DFT results

Calculations on Y(OH)F2 (Pna2_1, no. 33) with PBE yield a ΔH_f of -3.10 eV per atom.
With r²SCAN+rVV10, we obtain for Mn3CoSi (Cmcm, no. 63) (remark: the magnetic order is undecided) a magnetic moment of 0.38 μ_B/atom.
Calculations on MnReF6 (R3, no. 146) with r²SCAN+U yield a mass density of 4.88 g cm⁻³ and a formation energy with respect to competing phases of 102 meV per atom.
Calculations on rhombohedral CrCl3 (R-3, no. 148) (u: 6.4, double counting: following, kelvin: 600) with PBEsol+DMFT at 600 K with U = 6.4 eV yield a percentage of magnetic-ion-derived states at the poorer edge of the DMFT gap E_g, reported as 0 if E_g is zero or set by a wide band of 59 %.
With r2SCAN, we obtain for orthorhombic ZnSiN2 (Pna21) a ΔH_f of -0.97 eV per atom.
With r2SCAN, we obtain for CsMn2Zn2As3 (P4mm) a mean atomic volume of 23.5 Å³ per atom.
In the lab, EuPb3 (Pm-3m) shows a volume of 29.74 Å³/atom (diffraction). With r2SCAN, we obtain for EuPb3 (Pm-3m, no. 221) a mean atomic volume of 30.0 Å³ per atom.
With evGW0 from r²SCAN, we obtain for CaSO4 (P6222) an evGW0 direct band gap of 9.79 eV.
Calculations on NiMn2O4 (Fd-3m, no. 227) with r2SCAN yield a mass density of 5.30 g cm⁻³, a formation energy with respect to competing phases of 98 meV per atom, a cohesive energy (E_coh) of 4.95 eV per atom and a DOS at the Fermi level of 0.38 per eV per atom.
With HSE06, we obtain for HfTa3O6 (R-3, no. 148) a calculated energy band gap of 2.07 eV.
Calculations on γ-CuBr with r2SCAN yield a magnetic moment of 0.00 μ_B/atom.
Calculations on Na6BiH2Cl (Pmn2_1, no. 31) with HSE06 yield a calculated smallest direct gap of 1.95 eV.